First-principles data

[DFT-PBEsol] Cs6O2ClBr (Cmmm): average volume per atom = 35.7 Å^3/atom
[SCAN] Fe2SnZr (#225), lattice fixed to that of ZrRu2Sn: magnetization M = 1.08 Bohr magnetons per atom
[v2-sregTM] MnFeSi (Cm): magnetization M = 0.00 Bohr magnetons per atom
[v2-sregTM] Y2PdCu3Ga4 (P-4m2): DOS near E_F (about ±0.2 eV) = 0.495 states/eV per atom
[DFT-PBEsol] Cd7S3SeTe3 (#160): enthalpy of formation = -0.38 eV atom⁻¹
[WC] CaMnCl6 (R-3): magnetization M = 0.38 Bohr magnetons per atom
[DFT-PBEsol] AgCu5P (#123): average volume per atom = 13.1 Å^3/atom
[DFT-HSE06] Co2Ga2HfIr2Mn (#115): magnetization M = 0.67 Bohr magnetons per atom
[DFT-r2SCAN] CsCr5S8 (C2/m), at 0.5 GPa: magnetization M = 1.07 Bohr magnetons per atom
[DFT-HSE06] Ge3Sc5 (#193), +3% equibiaxial strain in (0001): strain energy E_s = 26.55 meV/atom, ⟨σ_∥⟩ (tension positive) = 6.680 GPa
[vdW-DF2] Al8NbTi3 (#8) (remark: doubtful: it includes the strain energy of another functional's geometry): enthalpy of formation = -0.39 eV atom⁻¹
[SevenNet-0 (machine-learned potential)] Co2FePb (#225): modulus of rigidity (Hill average) = 22.96 GPa, VRH-averaged elastic modulus E = 65.79 GPa, second-order elastic constant C11 = 177.4 GPa, second-order elastic constant C12 = 155.2 GPa, second-order elastic constant C44 = 37.14 GPa, ν_VRH = 0.433
[DFT-HSE06] Cl3Ni (#167): maximum atom-resolved spin moment = 1.220 Bohr magnetons
[DD-RSH-CAM] Al4CO4 (#36): computed smallest direct gap = 6.673 eV, median energy of optical excitations = 12.21 eV
[MACE-MPA-0 (machine-learned potential)] AgAuIn4Ni6 (#156): lowest optical phonon frequency at Γ (imaginary shown as negative) = 21.09 1/cm
[DFT-HSE06] B2Cu2S3Se (#1), C2 ordering, 50% unlike pairs: a = 5.051 Å, unit-cell parameter b = 5.158 Å, lattice parameter c = 5.762 Å, ρ = 4.546 g/cc, nearest-neighbor distance averaged over all atoms = 2.039 Å
[DFT-PBEsol] CaZnSb2 (I4/mmm): ρ = 5.897 g/cc, nearest-neighbor distance averaged over all atoms = 2.942 Å, a = 4.284 Å, lattice parameter c = 21.41 Å, average distance from the Zn site to its 8 nearest neighbors = 2.891 Å
[DFT-PBEsol] Al8CoCu3 (#21) (remark: doubtful): DOS near E_F (about ±0.4 eV) = 0.389 states/eV per atom
[DFT-HSE06] Cl4HLi5 (#139), uniaxial [110] strain of -1%: computed smallest direct gap = 5.848 eV, strain energy E_s = 0.221 meV/atom, tension-positive uniaxial stress = -0.455 GPa
[DFT-PBEsol] Cu3FeNb4 (#123) (remark: without LO-TO splitting): highest Γ-point phonon frequency = 228 1/cm
[N12] Bi3La2PdRh4 (#115): DOS near E_F (about ±0.2 eV) = 0.478 states/eV per atom
[PET-OMAD-S (machine-learned potential)] Mg4CuGa (I422), +1.6% biaxial strain in the (110) plane: strain energy E_s = 2.445 meV/atom, ⟨σ_∥⟩ (tension positive) = 1.334 GPa
[DFT (LDA)] As2Nb (#12), initial space group C2/m: average volume per atom = 17.4 Å^3/atom [measured: volume = 18.01 Å³/atom (295 K, diffraction)]
[DFT-PBEsol] CoHf3SSeTi3 (#174): average volume per atom = 15.9 Å^3/atom